{"compound": "IrBiSb", "space_group": "P21/c", "system": "(100) surface plane, film 12.2 angstroms in thickness", "method": "PBEsol", "work function φ [eV]": 4.47}
{"compound": "LaZnGa3", "space_group": "I4mm", "method": "HSE03", "electronic DOS in a window of about ±0.4 eV centered on the Fermi energy [states/eV per atom]": 0.225}
{"compound": "Rb2NaHgF6", "space_group": "I4/m", "system": "Rb-site Ba, on 1 of 6 sublattice sites", "method": "HSE06", "electronic DOS in a window of about ±0.4 eV centered on the Fermi energy [states/eV per atom]": 0.293}
{"compound": "SnGe4Te5", "space_group": "Cm", "system": "(010) surface, 4.2 Å film", "method": "PBEsol", "ionization energy [eV]": 4.38}
{"compound": "LaYCu2Si2", "system": "film with its surfaces parallel to the (11-20) planes, ≈8-Å-thick layer, indices in the ordered crystal's lattice basis", "method": "PBEsol", "theoretical band gap [eV]": 0.00}
{"compound": "ZrTa2Pt2Se10", "space_group": "P3m1", "system": "neutral Cu interstitial, 45-atom cell, from the pure elements", "method": "PET-OMat-S (machine-learned potential)", "remark": "doubtful: it includes the strain energy of another functional's geometry", "defect formation enthalpy ΔHf [eV]": 0.71}
{"compound": "CsCl-type RhIn", "system": "Rh-site Mn, on 1 of 16 sublattice sites", "method": "PBEsol", "substitution energy [eV]": 1.70}
{"compound": "WTaMoRu5", "space_group": "Cm", "method": "r2SCAN", "bulk modulus [GPa]": 294}
{"compound": "IrGa2O6", "space_group": "Pnnm", "system": "(001) surface, 12.5 Å film", "method": "HSE06", "electronic DOS in a window of about ±0.2 eV centered on the Fermi energy [states/eV per atom]": 0.149}
{"compound": "Bi3TeS2", "space_group": "P-3m1", "system": "S-site C (6-fold site), on 1 of 12 sublattice sites", "method": "LDA", "remark": "doubtful: it includes the strain energy of another functional's geometry", "substitution energy [eV]": 4.74}
{"compound": "ordered Ga0.2Al0.8N", "space_group": "I-4", "system": "(100) surface plane, film 13.9 angstroms in thickness", "method": "PBEsol+D3(BJ)", "remark": "doubtful: it includes the strain energy of another functional's geometry", "surface energy γ [J/m²]": 4.51}
{"compound": "CaPt2GaSn", "space_group": "P4/nmm", "system": "(100) surface plane, film 8.5 angstroms in thickness", "method": "HSE06", "theoretical band gap [eV]": 0.00}
{"compound": "Hf2Ge", "space_group": "I4/mcm", "system": "(101) surface plane, film 4.1 angstroms in thickness", "method": "PBEsol", "surface energy γ [J/m²]": 2.14}
{"compound": "Sc2Hf2N3", "space_group": "P-1", "system": "neutral Sc antisite on the Hf site, 28-atom cell, μi = μi(pure element)", "method": "r2SCAN+D3(BJ)", "defect formation enthalpy ΔHf [eV]": -0.48}
{"compound": "ordered Sn0.25Si0.25Ge0.5", "space_group": "P-4m2", "system": "Ge-site C (next to 4 Si), on 1 of 16 sublattice sites", "method": "PBEsol", "substitution energy [eV]": 1.91}
{"compound": "ZnMoO4", "space_group": "P2/c", "system": "P substituting for Zn, 1 in 4", "method": "HSE06", "theoretical widest DOS gap near the Fermi level EF [eV]": 2.104, "theoretical energy gap between occupied and unoccupied states [eV]": 2.104, "total spin moment per cell [μB]": 3, "max. atomic spin moment ms [μB]": 1.135, "expt.": "undoped ZnMoO4 (P2/c): band gap 3.17 eV (powder, diffuse reflectance)"}
{"compound": "LaYS3 (lanthanum yttrium sulfide)", "space_group": "P21/m", "method": "r2SCAN0", "theoretical widest DOS gap near the Fermi level EF [eV]": 2.661, "theoretical energy gap between occupied and unoccupied states [eV]": 2.661}
{"compound": "Ta3TiC2Sn2", "space_group": "P3m1", "system": "(11-20) surface plane, film 6.4 angstroms in thickness", "method": "PBEsol", "work function φ [eV]": 4.12}
{"compound": "YMoN3", "space_group": "P21/m", "method": "HSE06", "volume per atom [Å³ per atom]": 15.2}
{"compound": "Sc2TeSe", "space_group": "P-6m2", "system": "(11-20) surface, 3.9 Å film", "method": "HSE06", "remark": "doubtful: it includes the strain energy of another functional's geometry", "surface energy γ [J/m²]": 0.45}
{"compound": "Ti2Ag", "space_group": "I4/mmm", "system": "W substituting for Ag, 1 in 9", "method": "r2SCAN", "electronic DOS in a window of about ±0.4 eV centered on the Fermi energy [states/eV per atom]": 0.644}
{"compound": "B3 aluminium arsenide", "system": "Al-site Sn, on 1 of 16 sublattice sites", "method": "r2SCAN", "remark": "doubtful: the moment doesn't fit the electron count, so bands are partly filled on this k-mesh", "total spin moment per cell [μB]": 0.703, "max. atomic spin moment ms [μB]": 0.104}
{"compound": "CuSnSb", "space_group": "F-43m", "system": "(110) surface plane, film 6.9 angstroms in thickness", "method": "r2SCAN", "average nearest-neighbor distance [Å]": 2.687, "separation of the film's two opposite outermost atomic planes [Å]": 4.917, "minimum atomic pair distance r_min [Å]": 2.584}
{"compound": "V2Au", "space_group": "C2/m", "system": "(001) surface plane, film 11.8 angstroms in thickness", "method": "GAM", "work function φ [eV]": 4.46}